C16 RhZr$_2$ (biaxially strained by -2.25% in the (001) plane, cell otherwise fixed) was studied in DFT-r2SCAN, where its average nearest-neighbor distance ⟨d$_{NN}$⟩ equals 2.759 angstrom, its minimum distance from Rh to its nearest neighbors equals 2.759 angstrom and its distance from Rh to its farthest first-shell neighbor equals 2.826 angstrom.

orthorhombic GeN$_2$Zn (-3% (001) biaxial strain) was studied in DFT-PBEsol, where its conduction-band effective mass equals 0.19 mₑ.

Within SCAN, InB5N6 [P-62m] is found to have a calculated energy band gap of 2.63 eV.

CCd$_3$Te [#47] was studied in DFT-PBE, where its formation energy from the elements equals 0.52 eV per atom.

Within PBEsol+D3(BJ), K4SnS4 [P-43m] (remark: doubtful) is found to have a directional harmonic mean hole mass ⟨1/m$_h$*⟩⁻¹ of 3.285 mₑ.

Within PET-MAD-S 1.6 (machine-learned potential), AsIn$_2$N [#115] (-1% (001) biaxial strain) is found to have a strain energy of 1.400 meV/atom and a half-trace of the in-plane stress tensor (compression negative) of -1.053 GPa.

Within DFT (LDA), CdHg$_2$Te$_3$ [#5] (uniaxial [100] strain of +1.5%) is found to have an average volume per atom of 29.3 Å³ per atom.

zinc-blende GaSb [F-43m] was studied in PET-OMAD-S (machine-learned potential), where its Hill shear modulus equals 26.04 GPa, its Young's modulus E in the Hill approximation equals 66.15 GPa, its elastic stiffness c11 equals 70.71 GPa, its elastic stiffness c12 equals 36.60 GPa, its elastic stiffness c44 equals 34.59 GPa and its ν (Hill average) equals 0.270. When it is measured, the shear modulus is 34.2 GPa (isotropic average of measured elastic constants), the Young's modulus is 76 GPa (cubic, 298 K), the C11 is 88.39 GPa (298 K, ultrasonic wave velocities), the C12 is 40.4 GPa (ZnS type, single crystal, adiabatic), the C44 is 43.22 GPa (cubic) and the Poisson's ratio is 0.31 (zincblende).

hexagonal O$_3$W [#191] (+4.5% shear deformation between [11$\bar{2}$0] and [1$\bar{1}$00]) was studied in DFT-PBE (remark: doubtful), where its directional harmonic mean hole mass ⟨1/m$_h$*⟩⁻¹ equals 1.952 mₑ.

N$_2$Se$_2$VW [#123] was studied in PBE+D3(BJ), where its net magnetization equals 0.18 μB per atom.

AuAlBr4 [R-3m] was studied in PBE+D3, where its average volume per atom equals 25.9 Å³ per atom.

ClMg$_2$P [#156] was studied in DFT-PBE, where its average volume per atom equals 22.0 Å³ per atom.